Calculated properties

Within GAM, ScCu2O4 (space group C2/c) is found to have a spin polarisation of the electronic states near the Fermi level of 27.39 % and a maximum site-projected spin moment of 0.196 μB.

Within DFT-LDA, Ni2Cu4Al (space group #160) (remark: doubtful) is found to have a spin polarisation of the electronic states near the Fermi level of -16.19 %.

A (110) slab of FePt5 (space group #123) (7.7-Å-thick slab) was studied in DFT (PBEsol), where its spin polarisation of the electronic states near the Fermi level equals -6.62 % and its maximum site-projected spin moment equals 3.201 μB.

Within r2SCAN meta-GGA, a 2D sheet of Zr3VTe8 (space group #166) (1-layer slab) (remark: doubtful: the cells may be in different spin or electronic states, so their differences needn't come from the stated change) is found to have a spin polarisation of the electronic states near the Fermi level of 64.67 % and a maximum site-projected spin moment of 1.984 μB.

Li6FeCl8 (space group Fm-3m) was studied in TPSS, where its spin polarisation of the electronic states near the Fermi level equals -100 % and its maximum site-projected spin moment equals 3.529 μB.

NdPdPb2 (space group #63) was studied in DFT (PBEsol), where its spin polarisation of the electronic states near the Fermi level equals 74.68 % and its maximum site-projected spin moment equals 3.212 μB.

Within HSE06 hybrid DFT, a (110) slab of Co3Al2Si (space group #123) (3.9-Å-thick slab) (remark: doubtful) is found to have a spin polarisation of the electronic states near the Fermi level of 13.05 %.

Within r2SCAN meta-GGA, Mn substituting for Sc (14-fold site) in Sc5Ge3 (space group Fmmm) (1 in 20) is found to have a spin polarisation of the electronic states near the Fermi level of 25.34 %, a total magnetic moment per cell of 8.584 μB and a maximum site-projected spin moment of 4.100 μB.

Within DFT (PBEsol), CeIrGe3 (space group #107) is found to have a spin polarisation of the electronic states near the Fermi level of 69.56 % and a maximum site-projected spin moment of 0.543 μB. Experiment gives it an ordered moment of 0.62 μB (for Ce, 1.5 K, powder neutron diffraction).

A Cu-for-Ru substitution in Ba3CaRu2O9 (space group #164) (16.7% Cu doping) was studied in r2SCAN meta-GGA, where its spin polarisation of the electronic states near the Fermi level equals 27.78 %, its total magnetic moment per cell equals 3.208 μB and its maximum site-projected spin moment equals 1.533 μB.

Within DFT (PBEsol), a (001) slab of CrCu8 (space group #139) (5.4-Å-thick slab) is found to have a spin polarisation of the electronic states near the Fermi level of -1.79 % and a maximum site-projected spin moment of 3.663 μB.

A neutral missing Ag atom (next to 11 Ag and 1 Cr) in CrAg8 (space group #139) (supercell of 27 atoms) was studied in r2SCAN meta-GGA (remark: doubtful), where its spin polarisation of the electronic states near the Fermi level equals -10.29 %.

Within DFT (PBEsol), a Ta-for-Mg substitution in MgV2O4 (space group #141) (1/4 substitution) (remark: not the ground state) is found to have a spin polarisation of the electronic states near the Fermi level of 62.60 %, a total magnetic moment per cell of 16.3 μB and a maximum site-projected spin moment of 1.638 μB.

A neutral missing Se atom (next to 2 Ti and 1 V) in a sheet of HfTiVSe6 (supercell of 27 atoms) was studied in r2SCAN meta-GGA, where its spin polarisation of the electronic states near the Fermi level equals 79.05 %, its total magnetic moment per cell equals 5 μB and its maximum site-projected spin moment equals 1.670 μB.

A Mn-for-Mg substitution (next to 12 Mg) in Mg7Au (space group #225) (1/56 substitution) was studied in BEEF-vdW, where its spin polarisation of the electronic states near the Fermi level equals -0.56 % and its maximum site-projected spin moment equals 3.416 μB.

An Au-for-Pt substitution in Pt2Ni3Cu5 (space group #187) (25% Au doping) was studied in optB86b-vdW (remark: doubtful), where its spin polarisation of the electronic states near the Fermi level equals -1.42 % and its total magnetic moment per cell equals 0.121 μB.

LiCeCu2P2 (space group #164) was studied in DFT (PBEsol), where its spin polarisation of the electronic states near the Fermi level equals 80.97 % and its maximum site-projected spin moment equals 0.639 μB.

Within v2-sregTM, a Si-for-Al substitution (site 3 of 4) in NiCu3Al2 (space group #156) (25% Si doping) is found to have a spin polarisation of the electronic states near the Fermi level of -12.66 % and a maximum site-projected spin moment of 0.401 μB.

A Pt-for-Ir substitution in TiIrCoAl (space group #216) (1/8 substitution) was studied in BEEF-vdW (remark: doubtful: the average over energy may be far from the value at the Fermi level itself, and can even change the other way), where its spin polarisation of the electronic states near the Fermi level equals 50.44 %.